Simulation summary

rhombohedral Mo2 Se3 Te1 (R3m), neutral vacant Se site (site 3 of 3), 24-atom cell by DD-PBE0 => calculated widest gap near the Fermi level 0.314 eV, calculated gap between filled and empty levels 0.314 eV [lab value: Mo2 Se3 Te1 (alloy, P63/mmc): optical gap 1.42 eV (1 layer, photoluminescence peak)]
1T-HfS2 by hybrid DFT (HSE06) => calculated widest gap near the Fermi level 1.855 eV, calculated gap between filled and empty levels 1.855 eV [lab value: band gap 1.7 eV]
tetragonal Mg3 O4 Zn1 (P4/nmm), O-site F (site 1 of 4), 3.12% F by hybrid DFT (HSE06) (remark: doubtful: the k-mesh, or the interpolation on it, may be too coarse) => calculated widest gap near the Fermi level 3.451 eV
Mg6TiO8 (Fm-3m), Ga substituting for Mg, 16.7% Ga by ωB97X (remark: doubtful) => calculated widest gap near the Fermi level 6.562 eV
monoclinic Al2 Ga1 N6 Sc3 (Pm), neutral Sc-on-Al antisite defect (site 2 of 2), 24-atom cell by DD-RSH-CAM+SOC => calculated widest gap near the Fermi level 2.265 eV, calculated gap between filled and empty levels 2.265 eV
Li2BiSbTe4 (P2/m) by MS1 => calculated widest gap near the Fermi level 0.944 eV, calculated gap between filled and empty levels 0.944 eV
sodalite-type Ca4Al6O13 by HISS => calculated widest gap near the Fermi level 6.401 eV, calculated gap between filled and empty levels 6.401 eV
orthorhombic O5 Ta1 V1 (Pnma), vanadium-site Pb, 1 in 4 by PBE0 => calculated widest gap near the Fermi level 3.011 eV, calculated gap between filled and empty levels 3.011 eV, net spin moment of the cell 1 μB, largest spin moment on one atom 0.794 μB
orthorhombic Al1 K2 Li1 P2 (Ibam), Li-site Na, 1 in 4 by hybrid DFT (HSE06) => calculated widest gap near the Fermi level 2.616 eV, calculated gap between filled and empty levels 2.616 eV
orthorhombic Ca2 Ga2 O5 (Ima2), Ca-site Cd, 1 in 8 by hybrid DFT (HSE06) => calculated widest gap near the Fermi level 3.800 eV, calculated gap between filled and empty levels 3.800 eV
tetragonal Cs2 O13 V5 (I4mm), neutral vacant O site (site 4 of 4), 40-atom cell by r2SCAN+D3(BJ)-ATM => calculated widest gap near the Fermi level 1.509 eV, calculated gap between filled and empty levels 0.656 eV
monoclinic Cd1 S1 Se5 Zn5 (Cm), neutral vacant Zn site (site 5 of 5), 36-atom cell by DFT (PBEsol) => calculated widest gap near the Fermi level 1.219 eV, calculated gap between filled and empty levels 0.000 eV
monoclinic Al2 Ca1 O4 (P21/m), O-site C (site 3 of 4), 12.5% C by hybrid DFT (HSE06) => calculated widest gap near the Fermi level 1.779 eV, calculated gap between filled and empty levels 1.779 eV, net spin moment of the cell 2 μB
GdNbO4 (C2/c), Ir substituting for Nb, 1 in 4 by HISS (remark: doubtful) => calculated widest gap near the Fermi level 2.434 eV [lab value: undoped GdNbO4 (monoclinic fergusonite, C2/c): band gap 4.93 eV (powder, UV-vis diffuse reflectance)]
RbKAu2S2 (Amm2) by hybrid DFT (HSE06) => calculated widest gap near the Fermi level 2.967 eV, calculated gap between filled and empty levels 2.967 eV
tetragonal La1 Mo2 O8 Rb1 (P4/nnc), neutral vacant Mo site, 24-atom cell by N12-SX => calculated widest gap near the Fermi level 2.125 eV, calculated gap between filled and empty levels 2.125 eV, net spin moment of the cell 2 μB, largest spin moment on one atom 0.412 μB